crystal & space group & system & functional & remark & result & measured \\
\hline
ReO3-type tungsten trioxide & - & - & r2SCAN & - & density 7.036 g cm⁻³; average nearest-neighbor distance 1.898 Å; cell length a 3.796 Å; min. NN distance for W 1.898 Å & a = 3.772 Å (powder); WO3 (P21/c): density 7.16 g/cm³ (crystalline, approximate) \\
wurtzite zinc selenide & P63mc & (0001) in-plane biaxial strain of +2%, no out-of-plane cell relaxation & Stillinger-Weber (force field) & - & E(ε) − E(0) 8.408 meV atom⁻¹; average in-plane stress (σ_xx + σ_yy)/2 (tensile > 0) 2.970 GPa & - \\
MoS2 & - & sheet, +1% biaxial strain in its plane & rev-vdW-DF2 & - & electron affinity χ 4.4 eV & - \\
scheelite-type potassium perruthenate & - & +4.5% biaxial strain parallel to (110) & PBEsol & - & c-axis lattice parameter 13.14 Å; density 3.217 g cm⁻³; average nearest-neighbor distance 1.902 Å; smallest first-neighbour distance of ruthenium 1.730 Å; longest Ru–neighbour distance in the first coordination sphere 1.730 Å; relative change in the (110) interplanar spacing -3.104 % & unstrained KRuO4 (I41/a): a = 5.609, c = 12.991 Å (diffraction), density 3.32 g/cm³ \\
PbSi5C5Sn & Pm & on the lattice of GeSi5C5Sn & PBEsol & - & theoretical band gap 0.0 eV & - \\
Ga4TeSe3 & P3m1 & - & r²SCAN+D3(BJ) & doubtful: it includes the strain energy of another functional's geometry & formation energy -0.6 eV atom⁻¹ & - \\
Cd2ZnS2Se & Imm2 & -2.4% biaxial strain parallel to (010) & PBE & - & E(ε) − E(0) 8.893 meV atom⁻¹; average in-plane stress (σ_xx + σ_yy)/2 (tensile > 0) -2.208 GPa & - \\
AgAsBr4 & R-3m & - & PBE+D3(BJ) & - & density 5.386 g cm⁻³; average nearest-neighbor distance 2.778 Å; cell length a 4.017 Å; c-axis lattice parameter 33.26 Å; average distance from the As site to its 6 nearest neighbors 2.754 Å & - \\
cubic Laves phase ZrMo2 & - & - & PW91 & - & theoretical band gap 0.0 eV & band gap 0 eV (Laves, a metal, no gap) \\
hexagonal close-packed lutetium & - & - & PBE & - & lowest zone-center optical phonon frequency (negative if imaginary) 69.16 cm⁻¹ & - \\
BAl3As4 & Amm2 & - & LDA & doubtful: it includes the strain energy of another functional's geometry & formation energy -0.2 eV atom⁻¹ & - \\
K2Na2PBr & P4mm & - & PBE & without LO-TO splitting & highest-frequency Γ mode without LO–TO splitting 239 cm⁻¹ & - \\
Ge2VSbSe5 & P3m1 & - & LDA & - & mean atomic volume 22 Å³/atom & - \\
GaAlAs2 & R3m & -2.4% biaxial strain in the (0001) plane & GFN1-xTB (tight binding) & - & mean atomic volume 22 Å³/atom & - \\
Sc3PbC & Pm-3m & - & PBEsol & - & density 6.435 g cm⁻³; average nearest-neighbor distance 2.439 Å; cell length a 4.504 Å; average distance from the Pb site to its 12 nearest neighbors 3.185 Å & a = 4.528 Å (cubic antiperovskite) \\
WMoO4 & P-6m2 & -3% biaxial strain parallel to (0001) & PBE+D3(BJ) & - & mean atomic volume 11 Å³/atom & - \\
SnSi9 & Imm2 & - & PET-OMat-S (machine-learned potential) & - & elastic Debye temperature θ_D 509.8 K & - \\
HZO (HfZrO4) & P-4m2 & +1.12% shear deformation between [110] and [001] & PW91 & - & theoretical lowest direct band-gap energy E_dir 4.334 eV & - \\
GeSi5N8 & Pm & +1.5% strain applied along the [010] axis & GFN1-xTB (tight binding) & - & m_h* (harmonic average over directions) 1.801 mₑ; E(ε) − E(0) 2.484 meV atom⁻¹; tension-positive uniaxial stress 4.559 GPa & - \\
B4PN3 & P-43m & - & GFN1-xTB (tight binding) & - & lowest zone-center optical phonon frequency (negative if imaginary) 456.8 cm⁻¹ & - \\
elpasolite dipotassium sodium hexafluoroaluminate & - & +1% biaxial strain parallel to (111) & HSE03 & - & theoretical lowest direct band-gap energy E_dir 9.000 eV & - \\
AgCuO & Cmme & - & HSE06 & doubtful: the step to a band edge, which was taken from another method's bands, may not hold here & theoretical lowest direct band-gap energy E_dir 1.606 eV & - \\
Li2AgAuPd2O4 & Pmm2 & +1% biaxial strain parallel to (100) & PBE & - & E(ε) − E(0) 0.856 meV atom⁻¹; average in-plane stress (σ_xx + σ_yy)/2 (tensile > 0) 1.314 GPa & - \\
MgAg2 & Cmcm & at 8 GPa & PBE+D3(BJ) & - & density of states within about 0.2 eV of the Fermi energy 0.303 states/eV per atom & - \\